DFT results

When rocksalt SiC (space group Fm3̄m) is calculated with PBE, the mean atomic volume is 8.3 A^3/atom. When SiC (R3m) is measured, the volume is 10.35 Å³/atom (diffraction).